Computed values

We ran rVV10 on Al4 Br2 Cl1 I1 S4 (space group P1, #1) (remark: doubtful) and found that its mean electron effective mass is 0.52 electron masses.
When Ga1 Mo6 Si1 (space group Pm$\bar{3}$, #200) is calculated with HSE03, the computed band gap is 0.00 eV.
When Ni2 V3 (space group I4/mmm, #139) (uniaxially strained by +2% along [001], zero transverse strain) is calculated with r2SCAN+rVV10, the density of states within about 0.2 eV of the Fermi level is 0.860 states/eV per atom, the energy relative to the unstrained cell is 5.736 meV/atom and the uniaxial stress, positive in tension is 7.528 GPa.
We ran PET-OMat-S (machine-learned potential) on Ge1 Pt1 S2 Se2 (space group Imm2, #44) and found that its formation energy is -0.32 eV per atom.
When KRhO2 (space group R3m) is calculated with MACE-MPA-0 (machine-learned potential), the formation energy is -1.14 eV per atom.
When half-Heusler MgAuSn (space group F-43m) is calculated with r2SCAN+SOC, the formation energy is -0.50 eV per atom.
When Cd4 Pb1 Se5 (space group Imm2, #44) is calculated with DFT-PBEsol (remark: without LO-TO splitting), the highest zone-center phonon frequency is 187 cm⁻¹.
We ran optB88-vdW on Cr2 Mn1 Zr1 (space group F$\bar{4}$3m, #216) (fixed TiCr$_2$Mn cell) and found that its density of states within about 0.2 eV of the Fermi level is 0.678 states/eV per atom, its mean Fermi velocity is 4.063 10⁵ m/s and its largest spin moment on one atom is 0.000 μB.
When Ba1 Li2 O4 Ti1 (space group I$\bar{4}$2m, #121) is calculated with r2SCAN+SOC, the computed band gap is 5.09 eV.
When YHBr2 (space group P63/mmc) (+2.4% biaxial strain in the (0001) plane, other dimensions held) is calculated with HSE06+D3, the computed band gap is 4.62 eV.
We ran QSGW on ZrPtS2Se2 (space group P3m1) (on the lattice of TiPtS2Se2) and found that its computed smallest direct gap is 1.738 eV.
We ran DFT-PBEsol on hafnium germanate (space group I4$_1$/amd, #141) and found that its volume is 11.6 Å³ per atom. Measurements on HfGeO4 (I41/a) find a volume of 10.34 Å³/atom (diffraction).
When InAl3N3As (space group Pm) is calculated with DFT-PBEsol, the volume is 14.1 Å³ per atom.
We ran DFT-r2SCAN on Ag1 Au3 La2 Si4 (space group C222, #21) and found that its density of states within about 0.4 eV of the Fermi level is 0.251 states/eV per atom, its highest zone-centre vibration of the computed cell is 418.5 cm⁻¹ and its energy of mixing from LaAg2Si2 and LaAu2Si2 in the I4/mmm structure is -6.062 meV/atom.
We ran DFT-r2SCAN on Ba1 Ni1 O1 S1 (space group Cmcm, #63) and found that its transverse speed of sound in a polycrystal is 2.550 km/s and its elastic Debye temperature is 320.1 K.
When Ag2 Ba1 Ca1 Sn2 (space group Imm2, #44) ((100) plane strained biaxially by -2.25%, remaining dimensions unchanged) is calculated with DFT-PBEsol, the lowest optical phonon at the zone centre (negative if imaginary) is 55.95 cm⁻¹.